DFT results

compound	symmetry	experiment	functional	calculated Eg [eV]
ordered Cd₀.₈Zn₀.₂O	R3m	Cd0.8Zn0.2O (alloy, Fm-3m): optical gap = 2.52 eV (film, Optical gap)	DFT-r2SCAN	0.13
Cd₂P₃Cl	C2/c	band gap = 1.87 eV (powder)	r2SCAN+rVV10	1.46
Ti₁₂O₂₃(O₂)	Cm	-	DFT-HSE06	3.94
Pb₂SnO₄	P4₂/mbc	-	DFT-HSE06	3.23
LaCrTeO₆	P-31c	-	DFT-HSE06	4.46
Y₂AlCr₂F₁₅	R-3	-	DFT-HSE06	5.49
ZrSiS₄	C2/m	-	DFT-HSE06	2.05
MoIrPd	P2/m	-	DFT-r2SCAN	0.00